DFT results

Compound & Symmetry & Case & Functional & Remark & Result & measured \\
\hline
NiIr$_2$W & P4/mmm, #123 & - & r2SCAN+rVV10 & - & mean atomic volume 13.6 Å³/atom & - \\
PtRh$_2$W$_3$ & P3m1, #156 & - & HSE & - & enthalpy of formation 0.03 eV atom⁻¹ & - \\
MgCN$_2$ (magnesium cyanamide) & P6$_3$/mmc, #194 & +4.5% shear deformation between [1$\bar{1}$00] and [0001] & HSE & - & computed bandgap energy 5.02 eV & - \\
Ga$_4$Se$_3$S & P6$_3$mc, #186 & under biaxial strain of +2.4% in the (0001) plane & DD-r2SCANH & - & computed bandgap energy 1.74 eV & - \\
CSi3 & P-6m2 & +1.5% biaxial strain in the (0001) plane & GGA-PBEsol & without LO-TO splitting & ω$_{max}$(Γ) 741 cm^-1 & - \\
BeO & P42/mnm & +1.5% uniaxial strain along [100] & TASK & - & computed bandgap energy 9.54 eV & unstrained BeO (P63mc): band gap 10.4 eV \\
wolframite-type magnesium tungstate & P2/c, #13 & under biaxial strain of -2% in the (001) plane & HSE & without LO-TO splitting & ω$_{max}$(Γ) 960 cm^-1 & unstrained MgWO4 (P2/c): highest zone-centre phonon 917 cm⁻¹ (Raman spectroscopy) \\
ZnHg$_2$CdTe$_4$ & Pmm2, #25 & - & r²SCAN & - & electron effective mass 0.03 m_e & - \\